Calculated properties

Calculations on CaB6 (#221) with r2SCAN meta-GGA yield an atomic volume of 10.1 Å³ per atom. As measured, it has a volume of 10.21 Å³/atom (diffraction). Calculations on CsCaI2Br (#47) (-2% biaxial strain in the (001) plane) with GGA-PBEsol yield an atomic volume of 39.8 Å³ per atom. Calculations on MgNiCr4O8 (F-43m) with rigid-ion Morse (force field) yield an atomic volume of 10.5 Å³ per atom. With r2SCAN meta-GGA, we obtain for ordered W0.5Mo0.5N (#187) (P-6m2 order with 62% unlike pairs) an atomic volume of 10.2 Å³ per atom. With PET-OMat-S (machine-learned potential), we obtain for Ni2Ge (#194) (at 10 GPa) an atomic volume of 11.3 Å³ per atom. With PBE+D3(BJ), we obtain for Na2S3 (Cmc21) an atomic volume of 20.4 Å³ per atom. Calculations on LaScAl2O6 (#123) with MACE-MPA-0 (machine-learned potential) yield an atomic volume of 10.4 Å³ per atom. With DFT-LDA, we obtain for β-PbF2 (+1.5% biaxial strain in the (111) plane) an atomic volume of 16.4 Å³ per atom. When unstrained PbF2 (Fm-3m) is measured, the volume is 17.46 Å³/atom (diffraction). With GGA-PBE, we obtain for Cs2CuScI6 (#225) an atomic volume of 39.9 Å³ per atom. Calculations on zinc-blende CdS (#216) (-1.5% uniaxial strain along [001]) with PBEsol+D3(BJ) yield an atomic volume of 24.2 Å³ per atom. When unstrained CdS (F-43m) is measured, the volume is 24.81 Å³/atom (diffraction). Calculations on NbMoCo4 (#216) (+2% uniaxial strain along [111]) with GGA-PBEsol yield an atomic volume of 12.0 Å³ per atom. With MACE-MPA-0+D3(BJ) (machine-learned potential), we obtain for cotunnite HfO2 (#62) (+2% biaxial strain in the (010) plane) an atomic volume of 10.1 Å³ per atom. Experimentally, unstrained HfO2 (P21/c) has a volume of 11.53 Å³/atom (diffraction).